Computed values

[PET-MAD-S 1.6 (machine-learned potential)] Ag3AsSe4 in Pmn2_1: bulk modulus = 38 GPa
[optB88-vdW] In4N3As in P3m1, neutral V_In defect (site 3 of 4), 32-site supercell: theoretical gap between filled and empty levels = 0.000 eV
[HSE06] (010)-oriented Zr2CrN3 surface in Immm, 9.0 Å thick layer: net magnetic moment = 0.46 μB per atom
[LDA] (110)-oriented MnPt2Al surface in P4/mmm, 8.0 Å thick layer (remark: not the ground state): spin polarisation near the Fermi level = -28.43 %, largest spin moment on one atom = 4.118 μB
[PBEsol] V2MoSi in Ama2: density of states within about 0.2 eV of the Fermi level = 0.753 states/eV per atom, shear modulus (Hill average) = 130.1 GPa, Young's modulus (Hill average) = 328.8 GPa, Poisson's ratio (Hill average) = 0.263, longitudinal speed of sound in a polycrystal = 7.530 km/s, transverse speed of sound in a polycrystal = 4.269 km/s
[PBEsol] PtPd3 in P-6m2, Ir substituting for Pt, 1 in 9: density of states within about 0.4 eV of the Fermi level = 1.672 states/eV per atom
[WC] alpha-NaVO3 in C2/c (remark: doubtful: it includes the strain energy of another functional's geometry): formation energy = -2.39 eV per atom [lab value: formation enthalpy -1145 kJ/mol (monoclinic, 298 K)]
[LDA] TiSe in Pnma, (110) surface, 7.5 Å film: work function = 3.99 eV
[PBEsol] (110)-oriented FeCo4Al3 surface in P4/mmm, 4.0 Å thick layer: net magnetic moment = 0.74 μB per atom
[r2SCAN+D3(BJ)-ATM+SOC] (11-20)-oriented SrPdP surface in P-6m2, 8.2 Å thick layer: work function = 3.42 eV
[PBEsol] AgPd3Zn2Si4 in C2: bulk modulus = 123 GPa
[HSE12s] NaMnCl3 in R-3, (10-11) surface, 21.6 Å film: ionization potential = 7.36 eV
[r2SCAN] InAl2P2Sb in P3m1, Si_P defect (next to 3 Al and 1 In), Si doping level: 12.5%: lattice constant a = 4.070 Å, lattice constant c = 10.38 Å, mean distance from the doped site to its 4 nearest neighbours = 2.459 Å, change in volume per atom = -0.010 %
[LDA] InGaSe2 in Pmm2, Pb_Ga defect (site 2 of 2), substitution level 1/8 (remark: doubtful): net spin moment of the cell = 0.218 μB, largest spin moment on one atom = 0.066 μB
[PET-MAD-S 1.6 (machine-learned potential)] V8Al3Ga in Immm: formation energy = -0.21 eV per atom
[MACE-MPA-0 (machine-learned potential)] V2WFe in Fm-3m, neutral W-on-Fe antisite, 32-atom cell, from the pure elements: formation energy = 0.18 eV
[r2SCAN+SOC] (001)-oriented Ti4Pd4Zn surface in I4/mmm, 7.6 Å thick layer: work function = 4.08 eV
[optB88-vdW] Sn2Se3 in P-3m1: volume = 27.8 Å³ per atom
[HSE06] CdSnO3 in P2_1/m: volume = 15.0 Å³ per atom
[r2SCAN] (100)-oriented TaRh8 surface in I4/mmm, 8.1 Å thick layer: surface energy = 2.58 J/m²
[PBEsol] MnP-type NiGe: volume = 13.1 Å³ per atom [lab value: volume 13.40 Å³/atom (diffraction)]
[r2SCAN] Au5Zn2 in C2/c, (001) surface, 3.7 Å film: density of states within about 0.2 eV of the Fermi level = 0.285 states/eV per atom
[r2SCAN] CuGa4Al in I4/mcm, In_Ga defect, In doping level: 12.5%: density of states within about 0.4 eV of the Fermi level = 0.300 states/eV per atom
[r2SCAN+SOC] Hf5Co2Pt in Fmmm, Pd_Pt defect, substitution level 1/4: density of states within about 0.4 eV of the Fermi level = 0.971 states/eV per atom
[r2SCAN] (11-20)-oriented MoRu4Co surface in P-6m2, 6.7 Å thick layer: density of states within about 0.2 eV of the Fermi level = 1.041 states/eV per atom, spin polarisation near the Fermi level = 6.32 %, largest spin moment on one atom = 2.144 μB
[r2SCAN] Pt4Cu3 in R3, neutral V_Pt defect (site 1 of 2), 28-site supercell: mean outward shift of the defect site's first shell of neighbours = -0.044 Å, largest shift of a host atom = 0.056 Å
[GFN1-xTB (tight binding)] InAl2GaP3As in Pm: shear modulus (Hill average) = 30.89 GPa, Young's modulus (Hill average) = 80.67 GPa, energy of mixing from InGa3P3As and InAl3P3As in the Pm structure = -32.95 meV/atom, Poisson's ratio (Hill average) = 0.306, Vickers hardness (empirical estimate) = 4.664 GPa, longitudinal speed of sound in a polycrystal = 5.458 km/s
[r2SCAN] TaRhCu4 in F-43m, Pd substituting for Cu, 3.12% Pd: lattice constant a = 6.724 Å, mean distance from the doped site to its 6 nearest neighbours = 2.433 Å, change in volume per atom = 0.758 %
[HISS+SOC] WAl5 in P6_322: density of states within about 0.4 eV of the Fermi level = 0.132 states/eV per atom
[r2SCAN] CsRb2Au3SbAs in Cm (remark: doubtful: it includes the strain energy of another functional's geometry): energy of mixing from CsRb2Au3Sb2 and CsRb2Au3As2 in the R-3m structure = 1.775 meV/atom
[r2SCAN] BaZnSn in P6_3/mmc: density of states within about 0.4 eV of the Fermi level = 0.272 states/eV per atom
[SevenNet-l3i5 (machine-learned potential)] (100)-oriented Ga5PAs4 surface in I-4m2, 7.9 Å thick layer: surface energy = 0.58 J/m²